DFT results

- ZrPtS4 in P2/c, No. 13, pressurized to 4 GPa: r2SCAN+D3(BJ)-ATM hole eff. mass (directional harmonic avg.) 0.466 mₑ
- ScGaAlN3 in I4mm, No. 107: mBJ computed smallest direct gap 1.796 eV
- indium(II) selenide (InSe), isolated sheet, strained -1.5% along both in-plane axes: HSE06@PBE computed energy gap 2.70 eV
- magnesium monoxide (MgO), (111) biaxial strain, ε = -1.6%: GW (G0W0 from PBE) computed smallest direct gap 7.152 eV [experiment: unstrained MgO (cubic, Fm-3m): band gap 7.5 eV]
- HfZrCN in P3m1, No. 156: optB88-vdW atomic volume 12.3 Å³ per atom
- Mg4SiGe3N8 in P1: MACE-MPA-0 (machine-learned potential) lowest optical phonon frequency at Γ (imaginary shown as negative) 116.6 cm⁻¹
- MgMnO3 in R-3: AM05 (remark: not the ground state) magnetic moment per atom 0.60 Bohr magnetons per atom
- NdY3Co16B4 in P6/mmm: PBE E_f -0.28 eV atom⁻¹
- MgCo6Ge6 in P6/mmm, No. 191: PET-OMAD-S (machine-learned potential) atomic volume 12.7 Å³ per atom [experiment: volume 13.27 Å³/atom (diffraction)]
- Na2SnMoO6 in R-3, No. 148: HSE06@PBE computed energy gap 4.19 eV
- Ru2CuAl6 in C2/m, +4.5% shear strain between [010] and [100]: TPSS electronic density of states near the Fermi level (within about 0.2 eV) 0.201 states/eV per atom
- B2 W0.5Mo0.5: r²SCAN transverse sound velocity v_t of the polycrystalline aggregate 3.132 km s⁻¹, Debye temperature derived from elastic moduli 414.4 K